Simulation summary

tetragonal La₃MgNi₂ (P4/mmm, No. 123) was studied in DFT (r2SCAN), where its bulk modulus K equals 49 GPa.
orthorhombic Zr₅Ga₆ (Cmmm, No. 65) was studied in DFT (r2SCAN), where its bulk modulus K equals 120 GPa.
In experiments on GeSe (Pnma), the bulk modulus is 37.9 GPa. Within DFT (r2SCAN), rock-salt GeSe (Fm-3m) is found to have a bulk modulus K of 63 GPa.
tetragonal LaNi₂Si₂ (P4/nmm, No. 129) was studied in DFT (r2SCAN), where its bulk modulus K equals 129 GPa.
Within DFT (r2SCAN), Mg8RuPt2 (Immm) is found to have a bulk modulus K of 80 GPa.
orthorhombic Sr₄AgZn₃ (Pmm2, No. 25) was studied in DFT (r2SCAN), where its bulk modulus K equals 27 GPa.
Within DFT (r2SCAN), trigonal PdGeTeO₆ (P3̄1c, No. 163) is found to have a bulk modulus K of 151 GPa.
Within DFT (r2SCAN), tetragonal PdCu₂Au (I4/mmm, No. 139) is found to have a bulk modulus K of 167 GPa.
Within DFT (r2SCAN), tetragonal MoCo₃Ga₂ (P4/mmm, No. 123) is found to have a bulk modulus K of 173 GPa.
Within r²SCAN+U, MnAlO4 (I41md) is found to have a bulk modulus K of 222 GPa.
Within DFT (r2SCAN), tetragonal La₂Ir₂Pt₂P₃ (I4̄m2, No. 119) is found to have a bulk modulus K of 166 GPa.
orthorhombic NaTiF₄ (Pbcn, No. 60) was studied in r²SCAN+U, where its bulk modulus K equals 53 GPa.
tetragonal Ir₃CuZn₄ (I4/mmm, No. 139) was studied in DFT (r2SCAN), where its bulk modulus K equals 203 GPa.
Within DFT (r2SCAN), Nd5Ni6In11 (Cmmm) is found to have a bulk modulus K of 85 GPa.
Within DFT (r2SCAN), tetragonal CaScPd (P4/nmm, No. 129) is found to have a bulk modulus K of 49 GPa.
orthorhombic V₂O₂(AsO₄) (P2₁2₁2₁, No. 19) was studied in r²SCAN+U, where its bulk modulus K equals 125 GPa.
Within r²SCAN+rVV10, C12H10CoN4O6V2 (P-1) is found to have a bulk modulus K of 26 GPa.
orthorhombic Sc₄NbN₅ (Immm, No. 71) was studied in DFT (r2SCAN), where its bulk modulus K equals 237 GPa.
tetragonal PrIrP (I4₁md, No. 109) was studied in DFT (r2SCAN), where its bulk modulus K equals 145 GPa.
Within DFT (r2SCAN), Cs6K7 (P63/mmc) is found to have a bulk modulus K of 2 GPa.
Within r²SCAN+rVV10, triclinic C₁₀H₁₁FINO₂ (P1̄, No. 2) is found to have a bulk modulus K of 12 GPa.
LaAgInGa2 (I-4m2) was studied in DFT (r2SCAN), where its bulk modulus K equals 77 GPa.
Within DFT (r2SCAN), 4BS (tetrabasic lead sulphate) is found to have a bulk modulus K of 29 GPa.
tetragonal BiZrSi₂O₈ (I4̄m2, No. 119) was studied in DFT (r2SCAN), where its bulk modulus K equals 186 GPa.